DFT results

Compound & Space group & Theory & a-axis lattice constant [angstrom] & c [angstrom] & observed \\
\hline
CaZn2P2 & P-3m1 & r²SCAN0 & 4.022 & 6.815 & a = 4.038, c = 6.836 Å (diffraction) \\